Computed values

Task: estimate the PW91 result for CdSnSb2 (P3m1, No. 156) (uniaxial strain ∥ [0001]: +3%, transverse dimensions constant).
Answer: density of states within about 0.2 eV of the Fermi level 0.292 states/eV per atom

Q: What does PBEsol+D3(BJ)-ATM give for LiOH (P4/nmm, No. 129) (uniaxially strained by -2.4% along [110]) (remark: without LO-TO splitting)?
A: The highest zone-center phonon is 3735 cm-1.
Experiment gives unstrained LiOH (P4/nmm) a highest zone-centre phonon of 3678 cm⁻¹ (powder, infrared absorption).

Q: What does r²SCAN give for an ultrathin sheet of CuTe2Cl (+3.6% in-plane biaxial strain)?
A: The electron affinity is 4.18 eV.

Task: estimate the PBEsol result for Ga2AlSb3 (P3m1).
Answer: elastic Debye temperature 263.6 K

Q: What does PBE give for rhombohedral CsGeCl3 (R3m) (+0.75% uniaxial strain along [1-100]) (remark: doubtful)?
A: The mean electronic relative permittivity is 3.675 and the long-wavelength refractive index (mean over directions) is 1.917.

Q: What does PBEsol give for Zr3GeO8 (I-42m, No. 121)?
A: The lattice constant a is 5.000 Å, the lattice constant c is 10.43 Å, the density is 6.042 g/cm³ and the mean distance to the nearest neighbour is 1.945 Å.
In experiments on it, a = 5.005, c = 10.452 Å (diffraction).

Task: estimate the PBEsol result for MgHfTiO5 (Amm2, No. 38) (uniaxial strain ∥ [001]: -3.6%, transverse dimensions constant).
Answer: hole mass (harmonic mean over directions) 3.040 m_e and uniaxial stress, positive in tension -10.45 GPa

Task: estimate the SevenNet-l3i5 (machine-learned potential) result for BaMnSb2 (I4/mmm) (+0.5% uniaxial strain along [110]).
Answer: energy relative to the unstrained cell 0.107 meV/atom and uniaxial stress, positive in tension 0.225 GPa

Task: estimate the PW91 result for ZnMn2Se4 (Fd-3m, No. 227) (uniaxial strain ∥ [001]: +1.5%, transverse dimensions constant).
Answer: density of states within about 0.4 eV of the Fermi level 0.401 states/eV per atom, spin polarisation near the Fermi level 67.71 % and largest spin moment on one atom 3.787 μB

Task: estimate the CHGNet 0.3.0 (machine-learned potential) result for MgZnO2 (R-3m, No. 166) (-1.2% biaxial strain parallel to (0001)).
Answer: volume 9.7 Å³/atom

Q: What does PBE give for Ba2ZrTiO6 (P4/mmm, No. 123) (at 16 GPa)?
A: The volume is 12.9 Å³/atom.

Q: What does PBE give for Zr2InS3 (P-3m1, No. 164) (-0.8% biaxial strain parallel to (10-10))?
A: The lattice constant c is 11.24 Å, the density is 4.991 g/cm³, the mean distance to the nearest neighbour is 2.713 Å, the shortest distance from In to its first shell of neighbours is 3.384 Å, the longest distance from In to its first shell of neighbours is 3.679 Å and the strain normal to the (10-10) plane is 0.468 %.

Q: What does PBE give for TiC (P6_3mc, No. 186)?
A: The calculated band gap is 0.00 eV.

Q: What does r²SCAN give for YScTa2O8 (P2, No. 3) (uniaxially strained by -1% along [010])?
A: The calculated smallest direct gap is 4.741 eV.

Task: estimate the r2SCAN+rVV10 result for FeGaO3 (R32, No. 155) (at 4 GPa).
Answer: largest spin moment on one atom 3.749 μB
Measurements on FeGaO3 (Pna21) at ambient pressure find an ordered moment of 3.9 μB (for Fe, Fe1 site).

Task: estimate the MACE-MPA-0 (machine-learned potential) result for GaSn11 (Cm).
Answer: volume 27.7 Å³/atom